* SnSi3 in P-4m2, at 2 GPa: GFN1-xTB (tight binding) volume 24 A^3/atom
* CdGa2SnO6 in No. 164: HSE06+D3(BJ) calculated Eg 0.8 eV
* Sn5PbS2Se4 in No. 12: LDA (remark: doubtful: it includes the strain energy of another functional's geometry) ΔE_mix vs. Immm Pb3SSe2 and Immm Sn3SSe2 -0.368 meV per atom
* Hf3Ge3N8 in No. 166, -1.5% biaxial strain in the (11-20) plane: r²SCAN lowest optical-branch frequency at the BZ center (negative for an imaginary mode) 91.08 1/cm, average high-frequency dielectric constant 7.596, mean long-wavelength refractive index 2.756
* SrLa2S2H4 in No. 139, on the lattice of SrAc2S2H4: r²SCAN (remark: without LO-TO splitting) ω_max(Γ) 981 1/cm
* β-MoO3 in No. 14: r²SCAN volume 13 A^3/atom; vs lab value: MoO3 (Pnma): volume 12.68 Å³/atom (diffraction)
* BiSeBr in No. 186: PET-MAD-S 1.6+D3(BJ) (machine-learned potential) volume 31 A^3/atom
* BiSbSTe2 in No. 12: HSE06+D3(BJ) volume 29 A^3/atom
* InGaAlSb3 in No. 8: r²SCAN crystal density 5.139 g/cm³, average nearest-neighbor distance 2.689 Å, unit-cell parameter a 23.09 Å, b 4.445 Å, c-axis length 7.703 Å, β (conventional cell) 109.4 °
* ε-Hf3N2: PET-OMat-S (machine-learned potential) volume 14 A^3/atom
* SrAs2O6 in No. 12, on the lattice of SrV2O6: r²SCAN (remark: without LO-TO splitting) ω_max(Γ) 798 1/cm
* In3NAs2 in P3m1: GGA-PBEsol lowest optical-branch frequency at the BZ center (negative for an imaginary mode) 34.11 1/cm
* Ta2VAlN2 in No. 129: GGA-PBEsol (remark: without LO-TO splitting) ω_max(Γ) 533 1/cm
* LaIBr2 in No. 36: rVV10 (remark: without LO-TO splitting) ω_max(Γ) 159 1/cm
* Pb3Hf2O7 in No. 139: SevenNet-0 (machine-learned potential) E_form -2.3 eV/atom
* KBeAs in No. 187: GGA-PBEsol E_form -0.4 eV/atom